DFT results

compound; symmetry; case; functional; volume [Å3/atom]; experimental value
stishovite (O₂Si); -; +1.5% strain applied along the [100] axis; non-SCC DFTB (tight binding); 7.5; unstrained O2Si (P42/mnm): volume = 7.75 Å³/atom (diffraction)
SrHfO3; Imma; -0.5% uniaxial strain along [100]; DFT (PBEsol); 13.4; -
Cd₂MnO₄; Fmmm; at a pressure of 5 GPa; DFT (PBEsol); 10.9; -
CCrNTi; Cm; +1.2% equibiaxial strain in (001); DFT (PBEsol); 9.1; -
NaAlSi2N4; I-4; -; PET-OMAD-S+D3(BJ) (machine-learned potential); 10.2; -
2H-SSeW; -; at a pressure of 1 GPa; GFN1-xTB (tight binding); 17.5; -
NbMoS3Se; P3m1; -; PBE+D3(BJ); 18.5; -
MgO₂Sn; P4mm; -; PBE+D3(BJ); 17.1; -
Ge₂O₈SiSn; Pm; -1.5% strain applied along the [010] axis; DFT (PBEsol); 9.6; -
GeSi2O6; C222; +2% uniaxial strain along [010]; DFT (PBE); 15.0; -
Cd₆S₂SeTe₃; P31m; -; DFT (PBE); 31.3; -
CdHg₃S₄; P3m1; -; Stillinger-Weber (force field); 25.1; -
BaBi₂Mg₂; P3̄m1; +2.4% strain applied along the [0001] axis; PET-OMat-S (machine-learned potential); 35.6; unstrained BaBi2Mg2 (P-3m1): volume = 33.63 Å³/atom (diffraction)
PbGe; P63mc; -; PET-OMAD-S (machine-learned potential); 31.7; -
rocksalt NZr; Fm3̄m; -; AM05; 11.8; volume = 11.99 Å³/atom (diffraction)
alpha′-Ag₃In; -; at a pressure of 5 GPa; DFT (PBEsol); 17.0; Ag3In (Pm-3m) at ambient pressure: volume = 17.79 Å³/atom (diffraction)